Computed values

Formula	Symmetry	experimental value	Theory	Volume per atom [Å³ per atom]
B2 ScPt	#221	volume = 17.45 Å³/atom (diffraction)	DFT (PBEsol)	17.3
monoclinic TaNi$_3$	-	TaNi3 (Pmmn): volume = 12.34 Å³/atom (diffraction)	optB88-vdW	12.3
covellite CuS	#194	volume = 17.01 Å³/atom (diffraction)	DFT (PBEsol)	16.4
Nb$_2$SnC MAX phase	-	-	SCAN	15.8
rocksalt LaS	-	volume = 24.24 Å³/atom (diffraction)	r2SCAN meta-GGA	25.5
orthorhombic LiCuVO$_4$	-	volume = 10.29 Å³/atom (diffraction)	HSE06+D3	9.8
infinite-layer LaNiO$_2$	-	-	revPBE	13.6
CaTe$_2$O$_5$	#14	volume = 16.87 Å³/atom (293 K, diffraction)	r2SCAN+rVV10	16.5
hexagonal Ce$_3$Al	-	volume = 29.27 Å³/atom (diffraction)	rev-vdW-DF2	25.1
mullite-type Bi$_2$Fe$_4$O$_9$	-	volume = 13.34 Å³/atom (diffraction)	PBE0	13.7
orthorhombic SiSe2	Ibam	volume = 28.25 Å³/atom (diffraction)	r2SCAN+rVV10	28.0
A15 Nb$_3$Ir	-	volume = 16.92 Å³/atom (diffraction)	optB86b-vdW	16.9
Heusler Co2FeGe	Fm-3m	-	vdW-DF3-opt2	11.5
zinc-blende GaAs	F-43m	volume = 22.59 Å³/atom (diffraction)	DFT (PBE)	23.7
lakargiite (CaZrO$_3$)	-	volume = 12.87 Å³/atom (diffraction)	PBE0	12.8
Cr3Si	Pm-3n	volume = 11.81 Å³/atom (diffraction)	r2SCAN+D3	11.2
Co$_3$O$_4$	#227	volume = 9.43 Å³/atom (296 K, diffraction)	LAK	9.7
α-WB	-	volume = 10.27 Å³/atom (diffraction)	PBEsol, at 300 K with vibrations, on the crystal relaxed again in that	10.3
V$_2$CAs MAX phase	-	-	OFR2	11.7
L12 FePt$_3$	#221	volume = 14.42 Å³/atom (diffraction)	revPBE	15.1
barringerite (Fe$_2$P)	-	volume = 11.46 Å³/atom (diffraction)	AM05	10.5
TbB$_4$	#127	volume = 10.22 Å³/atom (diffraction)	vdW-DF2	10.5
Sc$_5$Ga$_3$	#193	-	r2SCAN meta-GGA	21.0
Cr$_2$AlC MAX phase	#194	-	r2SCAN+D3	11.1
TlCl	Pm-3m	volume = 29.68 Å³/atom (diffraction)	rev-vdW-DF2	28.0
Ni$_2$TiIn	#225	-	r2SCAN+rVV10	13.8
CuAl2-type FeGe$_2$	-	-	r2SCAN+rVV10	14.1
Ni$_2$ZrAl	#225	-	r2SCAN+D4	14.0
tetrahedrite Cu$_{12}$Sb$_4$S$_{13}$	-	volume = 19.00 Å³/atom (295 K, diffraction)	vdW-DF2	21.6
CaZn$_2$P$_2$	#164	volume = 19.31 Å³/atom (diffraction)	revPBE	19.9
WAl4	Cm	-	PET-MAD (a learned potential that was trained on r2SCAN), at its own relaxed structure and not DFT's	15.9
tetragonal spinel LiZnNbO$_4$	#95	volume = 11.09 Å³/atom (diffraction)	r2SCAN+D4	10.9